P-62m Pd2Si(10-10) on F-43m AlAs(110)
functional: r2SCAN+rVV10 with HSE06 band edges
remark: this method failed a lab check: a barrier's change between two metals on one substrate
Schottky barrier to the conduction band: 0.94 eV
Schottky barrier to the valence band: 1.04 eV

hexagonal germanium oxide, complex formed by Y replacing Ge and Y replacing Ge (Y_Ge–Y_Ge)
functional: HSE06 hybrid DFT
remark: Y_Ge can rearrange into a lower defect
binding energy (Y_Ge (q = 0) + Y_Ge (q = 0) ⇌ (Y_Ge-Y_Ge) (q = 0), energy released on pairing): 2.70 eV

Cr3Ni2Rh3 (Immm)
functional: r2SCAN + spin-orbit coupling
magnetic anisotropy energy density: 0.63 MJ/m³
magneto-crystalline anisotropy energy E_MCA: 0.13 meV per magnetic atom

m-hafnium dioxide, complex formed by Ba replacing Hf and C replacing O (Ba_Hf–C_O)
functional: HSE06 hybrid DFT
remark: Ba_Hf–C_O(-1) is lower with its parts further apart; Ba_Hf–C_O(-2) is lower with its parts further apart
double acceptor level (-/2-) above E_v: 3.54 eV
double acceptor level (-/2-) below E_c: 2.18 eV

KH4F5 (I41/a, tetragonal), holes
functional: HSE06 + spin-orbit coupling
remark: The holes are so heavy that they may hop rather than move in bands, which the calculation assumes
thermopower S with 1e+18 carriers/cm³ at room temperature: 904 μV K⁻¹
thermopower S with 1e+19 carriers/cm³ at room temperature: 706 μV K⁻¹
thermopower S with 1e+20 carriers/cm³ at room temperature: 507 μV K⁻¹
thermopower S with 1e+21 carriers/cm³ at room temperature: 309 μV K⁻¹

HgCrF6 (mercury chromium fluoride) (P-1, triclinic)
functional: r2SCAN+U
atomic volume: 13.6 Å3/atom
measured: HgCrF6 (R-3): volume = 13.54 Å³/atom (diffraction)

CsOsO4 (cesium osmium oxide) (I41/a, tetragonal)
functional: r2SCAN meta-GGA
principal EFG component V_zz at the Os site: -12.8 ×10²¹ V/m²
asymmetry parameter of the electric field gradient at Os: 0.00

Mg2BrCl3 (R-3m, rhombohedral), Br self-interstitial (Br_i), in the growth that favours it most
functional: r2SCAN+rVV10 with HSE06 band edges
defect formation energy of the -1 charge state for E_F at the valence band edge: 6.48 eV